Simulation summary

[LDA] MgScCo4 [F-43m, no. 216]: net magnetic moment = 0.7 μB per atom
[HSE06] Ta2W2Mo [I4mm, no. 107], +1% [100] uniaxial strain: volume = 17 Å³ per atom
[r²SCAN+rVV10] Nb2CrMn [Fm-3m, no. 225], fixed Nb2CrRu cell: calculated band gap = 0.0 eV
[HSE06] rock-salt burnt lime, pressure: 12 GPa: volume = 13 Å³ per atom [observed: CaO (Fm-3m) at ambient pressure: volume 13.92 Å³/atom (298 K, diffraction)]
[optB88-vdW] TiNi2Pb [Fm-3m, no. 225], fixed TiNi2Sn cell: density of states within about 0.2 eV of the Fermi level = 0.636 states/eV per atom, mean Fermi velocity = 3.312 10⁵ m/s, largest spin moment on one atom = 0.000 μB
[PBEsol] KGdTe2 [R-3m, no. 166], +0.8% [0001] uniaxial strain: mean transverse strain = -0.207 %
[HISS] MgNi2Zn3 [P6/mmm, no. 191] (remark: without LO-TO splitting): highest zone-center phonon frequency = 317 cm⁻¹
[r2SCAN] Ac4N2O2BrCl [Cm, no. 8]: highest zone-centre vibration of the computed cell = 504.9 cm⁻¹, energy of mixing from Ac2NOCl and Ac2NOBr in the P3m1 structure = 3.771 meV/atom